CsTaS3 [P63mc] by HSE -> computed minimum vertical gap between the valence and conduction bands 1.06 eV, computed E_gap with SO coupling 1.06 eV, computed SOC-corrected minimum direct gap 1.06 eV
HoLu2N3 [P-3m1] by HSE (remark: 4f levels left out) -> computed minimum vertical gap between the valence and conduction bands 1.50 eV
C5H11Cl2N3 [P21] by HSE -> computed minimum vertical gap between the valence and conduction bands 5.72 eV, computed E_gap with SO coupling 5.70 eV
FeVCl6 [C2/c] by HSE -> computed minimum vertical gap between the valence and conduction bands 2.48 eV
PbFCl-type lanthanum sulfofluoride by GW (G0W0@r2SCAN) -> computed minimum vertical gap between the valence and conduction bands 3.06 eV, spectral weight of the quasiparticle peak at the VBM 0.78, renormalisation factor Z at the conduction-band minimum 0.81, computed E_gap with SO coupling 3.03 eV, computed SOC-corrected minimum direct gap 3.03 eV; vs expt.: band gap 2.8 eV (optical absorption edge), optical gap 2.8 eV (at an unstated temperature)
CaMgMnCl6 [P42nm] by HSE -> computed minimum vertical gap between the valence and conduction bands 5.69 eV
CsGaSiO4 [P63] by HSE -> computed minimum vertical gap between the valence and conduction bands 6.05 eV, computed E_gap with SO coupling 6.02 eV
calcium metastannate (CaSnO3) [C2/c] by r²SCAN -> computed minimum vertical gap between the valence and conduction bands 3.18 eV, computed E_gap with SO coupling 3.06 eV; vs expt.: CaSnO3 (Pnma): band gap 4.4 eV (powder, diffuse reflectance)
NaTl2MnCl6 [I4/m] by HSE -> computed minimum vertical gap between the valence and conduction bands 1.66 eV, computed E_gap with SO coupling 1.62 eV
K3Ca2PuO6 [C2/m] by HSE -> computed minimum vertical gap between the valence and conduction bands 3.19 eV
KRaYB6O12 [R3] by HSE -> computed minimum vertical gap between the valence and conduction bands 6.95 eV, computed E_gap with SO coupling 6.85 eV, computed SOC-corrected minimum direct gap 6.95 eV
Rb2PbCd2Te4 [C2/m] by HSE -> computed minimum vertical gap between the valence and conduction bands 2.07 eV, computed E_gap with SO coupling 1.59 eV, computed SOC-corrected minimum direct gap 1.76 eV
Sr4CaAu2O8 [I4/mmm] by r²SCAN -> computed minimum vertical gap between the valence and conduction bands 1.59 eV, computed E_gap with SO coupling 1.59 eV
Na2Tl2P2S6 [C2/m] by HSE -> computed minimum vertical gap between the valence and conduction bands 2.92 eV, computed E_gap with SO coupling 2.33 eV, computed SOC-corrected minimum direct gap 2.76 eV
RbCaTiCl6 [C2/c] by HSE -> computed minimum vertical gap between the valence and conduction bands 2.81 eV
K3CaNp2O9 [P-3m1] by HSE -> computed minimum vertical gap between the valence and conduction bands 2.39 eV
K2Ag2PbF6 [C2/m] by r²SCAN -> computed minimum vertical gap between the valence and conduction bands 3.33 eV, computed E_gap with SO coupling 3.02 eV
Tl2PtI4Br2 [C2/m] by HSE -> computed minimum vertical gap between the valence and conduction bands 1.32 eV, computed E_gap with SO coupling 1.23 eV, computed SOC-corrected minimum direct gap 1.28 eV
Rb3KNp2Se6 [C2/m] by HSE -> computed minimum vertical gap between the valence and conduction bands 1.91 eV
C13H15ClO7 [P1] by r2SCAN+rVV10 -> computed minimum vertical gap between the valence and conduction bands 2.62 eV
Na2Li8U11W2O44 [P-1] by HSE -> computed minimum vertical gap between the valence and conduction bands 3.29 eV, computed E_gap with SO coupling 2.88 eV, computed SOC-corrected minimum direct gap 2.90 eV
K2MgH4 [I4/mmm] by GW (G0W0@r2SCAN) -> computed minimum vertical gap between the valence and conduction bands 6.52 eV, spectral weight of the quasiparticle peak at the VBM 0.79, renormalisation factor Z at the conduction-band minimum 0.84
yttrium orthoborate (YBO3) [Cmcm] by GW (G0W0@r2SCAN) -> computed minimum vertical gap between the valence and conduction bands 8.27 eV, spectral weight of the quasiparticle peak at the VBM 0.80, renormalisation factor Z at the conduction-band minimum 0.84, computed E_gap with SO coupling 8.24 eV, computed SOC-corrected minimum direct gap 8.27 eV
C5H12CuIN2S [P-1] by HSE -> computed minimum vertical gap between the valence and conduction bands 4.45 eV, computed E_gap with SO coupling 4.25 eV, computed SOC-corrected minimum direct gap 4.43 eV